DFT results

[PBE+rVV10L] Ta2NbC3(010) surface (Immm), 9.0 Å thin film: work function = 3.61 eV
[DFT-PBEsol] dinickel germanide (Pnma): volume = 11.5 Å³ per atom
[DFT (LDA)] GaBAsSb (R3m), neutral antisite As on the Sb sublattice, supercell of 28 atoms: mean outward shift of the defect site's first shell of neighbours = -0.125 Å, largest shift of a host atom = 0.126 Å
[DFT-PBE] CaMg(100) surface (Cmmm), 7.8 Å thin film: surface energy = 0.61 J/m²
[PBE+D3(BJ)] NbSSe (P-6m2), Cl substituting for Se, 1 in 8 (remark: doubtful): density of states within about 0.4 eV of the Fermi level = 0.615 states/eV per atom
[PBE+D3(BJ)] TlGaPAs (R3m), (11-20) surface, 4.1 Å film: ionization energy = 5.17 eV
[DFT-PBEsol] FeCo2Pt (Pmmm): bulk modulus = 235 GPa
[DFT-PBE] Ge11Si (P1), substitutional In impurity at the Ge site (site 3 of 11), 1 out of 22 (remark: doubtful: it includes the strain energy of another functional's geometry): substitution energy = 0.66 eV
[DFT (LDA)] InGaSe2, neutral vacant Ga site in a sheet, supercell of 48 atoms: work function = 5.63 eV
[DFT (LDA)] Na3Ag5Se4 (P-43m): volume = 20.9 Å³ per atom
[DFT-PBE] HfTiS4 (Pc): lowest optical phonon at the zone centre (negative if imaginary) = 73.73 cm⁻¹
[HSE06@PBE] rock-salt potassium fluoride(110) surface, 9.4 Å thin film: ionization energy = 7.41 eV; vs experiment: KF (Fm-3m): ionisation energy 10.44 eV (photoelectric threshold)
[TPSS] HfSnGeSiO8 (Pmmm) (remark: doubtful: it includes the strain energy of another functional's geometry): energy of mixing from HfGe2SiO8 and HfSn2SiO8 in the Pmmm structure = 40.99 meV/atom
[DFT-PBEsol] HfTiB2 (P21/m), neutral O in an interstitial position, 32-atom cell, chemical potentials of the pure elements (remark: doubtful: it includes the strain energy of another functional's geometry): formation energy = -3.55 eV
[DFT (LDA)] CdI2-type platinum(IV) selenide, substitutional Te impurity at the Se site, 1 out of 18: density of states within about 0.4 eV of the Fermi level = 0.288 states/eV per atom
[GFN1-xTB (tight binding)] Ge3C2 (Cm): density of states within about 0.4 eV of the Fermi level = 0.043 states/eV per atom
[PET-MAD-S 1.6 (machine-learned potential)] Ba2Ag2PBi (P-6m2): formation energy = -0.81 eV per atom
[DFT-PBE] Ti2TaNbRu4 (P4/mmm), neutral Nb vacancy, 32-atom cell, from the pure elements: formation energy = 0.70 eV
[PET-OMAD-S (machine-learned potential)] HgTeWO6(100) surface (P-421m), 5.3 Å thin film: surface energy = 0.42 J/m²
[DFT-PBEsol] TaGe2 (P3212), neutral H interstitial, 27-atom cell: density of states within about 0.4 eV of the Fermi level = 0.312 states/eV per atom
[DFT-PBEsol] niobium tetratelluride (P4/mcc): volume = 28.3 Å³ per atom; vs experiment: volume 27.67 Å³/atom (diffraction)
[DFT (LDA)] TaGeC2(10-10) surface (P63mc), 14.1 Å thin film: density of states within about 0.2 eV of the Fermi level = 0.240 states/eV per atom
[DFT (LDA)] Cd2SeS (P-4m2), neutral Se vacancy (site 2 of 2), 24-atom cell, from the pure elements (remark: doubtful: it includes the strain energy of another functional's geometry): formation energy = 2.68 eV
[Stillinger-Weber (force field)] Cd2Zn3S3Se2 (R3m): volume = 22.9 Å³ per atom